Simulation summary

ordered Si0.5Sn0.5 (001) (No. 199), hydrogen-terminated film, 3.6 Å thick | GGA-PBEsol | calculated Eg (direct) 1.837 eV
Rb4BeP2, (11-20) slab, thickness t ≈ 9 Å (ordered-cell indices), Sn substitution at the outermost Be sites | GGA-PBEsol | calculated Eg (direct) 0.212 eV
SrCa2Te3 (001) (No. 71), 20.4 Å slab | r²SCAN | calculated Eg (direct) 1.635 eV
HfTi2GeO8 (No. 71) | HISS | calculated Eg (direct) 4.304 eV
InGaWO6 (100) (No. 113), 7.0 Å slab | HSE (remark: doubtful: the cells may differ in a second way, such as a distortion that only some of them made, so their differences needn't come from the stated change) | calculated Eg (direct) 4.065 eV
Ga2Te5 (No. 36), nanosheet, 2L | HSE06+D3 | calculated Eg (direct) 1.480 eV; vs measured: Ga2Te5 (I4/m): smallest direct gap 1.36 eV (film, optical absorption corrected for scattering)
Na5InS4 (001) (No. 11), 15.6 Å slab | GGA-PBEsol | calculated Eg (direct) 2.166 eV
Li3AlGa2O6 (Cm), (010) surface, 13.8 Å film | HSE | calculated Eg (direct) 3.297 eV
CsInBr2 (001) (No. 15), 6.7 Å slab | sX-LDA | calculated Eg (direct) 2.662 eV
KVSe2 (11-20) (No. 194), 5.2 Å slab | HSE (remark: doubtful: the cells may differ in a second way, such as a distortion that only some of them made, so their differences needn't come from the stated change) | calculated Eg (direct) 1.306 eV
BaYNO (110) (No. 29), 10.9 Å slab | HISS | calculated Eg (direct) 2.038 eV
CuIn2AsSe2 (100) (No. 119), 8.4 Å slab | AM05 | calculated Eg (direct) 0.336 eV
ordered TlBr0.8I0.2 (100) (No. 12), 6.8 Å slab | GW (G₀W₀@r2SCAN) | calculated Eg (direct) 4.684 eV
Ba2PI (11-20) (No. 166), 4.7 Å slab | HSE12+SOC | calculated Eg (direct) 2.199 eV
arsenopyrite-type RhP2 | HISS | calculated Eg (direct) 1.266 eV
TaO2 (P21/c), (010) surface, 9.6 Å film | vdW-DF2 | calculated Eg (direct) 0.701 eV; vs measured: TaO2 (P42/mnm): band gap 0.3 eV (film, spectroscopic ellipsometry)